Calculated properties

C2Sc3 (R-3c) / WC / electronic density of states near the Fermi level (within about 0.2 eV): 0.723 states/eV per atom
CuBC4N4 (copper(I) tetracyanoborate) (P-43m) / HSE / theoretical minimum direct band gap: 4.987 eV
CaZnOS (calcium zinc oxysulfide) (P63mc) / PBEsol+D3 (remark: without LO-TO splitting) / top zone-centre optical mode: 630 1/cm
W2Ru2CN (Pm) / PET-OMat-S (machine-learned potential) / Hill shear modulus: 134.8 GPa / Young's modulus (Voigt–Reuss–Hill average): 351.5 GPa / Voigt-Reuss-Hill Poisson ratio ν_VRH: 0.303 / polycrystalline longitudinal elastic wave velocity vl: 5.836 km/s / vt (polycrystal): 3.100 km/s / Debye temperature from elastic constants: 453.6 K
MoTa4 (I4/m) / HSEsol / theoretical bandgap: 0.00 eV
NbPt2 (Immm), ε_[010] = +3%, uniaxial / r²SCAN / volume: 15.9 A^3/atom [observed: unstrained NbPt2 (Immm): volume 15.60 Å³/atom (diffraction)]
SrO2 (Immm), at 7.5 GPa / DD-r2SCANH / theoretical bandgap: 6.09 eV
AlCaZn (C2/m) / HSE / electronic density of states near the Fermi level (within about 0.2 eV): 0.361 states/eV per atom